DFT results

In experiments on La2CoTiO6 (P21/c), the ordered moment is 2.88 μB (for Co, 1.5 K, neutron powder diffraction). Calculations on La2CoTiO6 in Fm-3m with rev-vdW-DF2+U yield a DOS(EF) of 0.218 states/eV per atom, a spin polarization near EF of 100 % and a maximum atom-resolved spin moment of 0.876 μ_B. Calculations on PbSiGe2 in #156 (+2.4% shear strain between [11-20] and [1-100]) with DFT-PBE yield a DOS(EF) of 0.156 states/eV per atom, a mean magnitude of the group velocity on the Fermi surface of 3.614 10⁵ m/s, an energy relative to the unstrained structure of 1.325 meV per atom and a shear stress σs of 0.656 GPa. Calculations on MoTi in #221 with DFT-PBE yield a DOS(EF) of 1.909 states/eV per atom, a mean magnitude of the group velocity on the Fermi surface of 4.093 10⁵ m/s and a total energy with respect to the Cmmm structure of 46.48 meV per atom. With DFT (LDA), we obtain for SiTe2 in #164 (on the lattice of VTe2) a DOS(EF) of 0.451 states/eV per atom and a mean magnitude of the group velocity on the Fermi surface of 7.770 10⁵ m/s. With PBE+D3(BJ), we obtain for PtNbS4 in #10 a DOS(EF) of 0.668 states/eV per atom. With DFT-PBEsol, we obtain for TiCoGd2O6 in #225 a DOS(EF) of 1.039 states/eV per atom, a spin polarization near EF of -61.44 % and a maximum atom-resolved spin moment of 6.719 μ_B. With revTPSS, we obtain for MoHfP2 in #44 (-3.6% uniaxial strain along [100]) a DOS(EF) of 0.172 states/eV per atom and a mean magnitude of the group velocity on the Fermi surface of 3.330 10⁵ m/s. With DFT (LDA), we obtain for Pd3Pt in #187 (at 2 GPa) (remark: doubtful) a DOS(EF) of 2.162 states/eV per atom. With DFT (LDA), we obtain for SnHfS2Se2 in #10 a DOS(EF) of 0.186 states/eV per atom. Calculations on NbTaC in #156 with DFT (r2SCAN) yield a DOS(EF) of 0.243 states/eV per atom. Experiment gives HfN (Fm-3m) a shear modulus of 202 GPa (cubic), a Young's modulus of 530 GPa (fcc), a C11 of 679 GPa (rock salt) and a C12 of 119 GPa (rock salt). With AM05, we obtain for B1 HfN a DOS(EF) of 0.300 states/eV per atom, a mean magnitude of the group velocity on the Fermi surface of 11.08 10⁵ m/s, a polycrystalline shear modulus in the Voigt-Reuss-Hill approximation of 173.9 GPa, an isotropic Young's modulus in the Voigt–Reuss–Hill (VRH) scheme of 435.7 GPa, an elastic stiffness c11 of 659.6 GPa and an elastic stiffness c12 of 110.5 GPa. With PW91, we obtain for ZnCu7 in #10 (+1.6% biaxial strain in the (001) plane, other dimensions held) a DOS(EF) of 0.289 states/eV per atom. Calculations on L12 Pt3In in Pm-3m (+0.8% biaxial strain in the (111) plane) with DFT (LDA) yield a DOS(EF) of 0.794 states/eV per atom, a mean magnitude of the group velocity on the Fermi surface of 3.891 10⁵ m/s, an energy relative to the unstrained structure of 2.305 meV per atom and an average of the two in-plane principal stresses (tension taken as positive) of 2.885 GPa. With r²SCAN+rVV10, we obtain for ReTe2 in #160 a DOS(EF) of 0.695 states/eV per atom and a mean magnitude of the group velocity on the Fermi surface of 2.927 10⁵ m/s. With DFT-PBE, we obtain for InCoMnNb in #216 a DOS(EF) of 0.193 states/eV per atom and a mean magnitude of the group velocity on the Fermi surface of 1.614 10⁵ m/s. Calculations on Zr3N in #167 (-1.5% biaxial strain in the (0001) plane) with DFT-PBEsol yield a DOS(EF) of 0.845 states/eV per atom, an energy relative to the unstrained structure of 6.449 meV per atom and an average of the two in-plane principal stresses (tension taken as positive) of -3.858 GPa.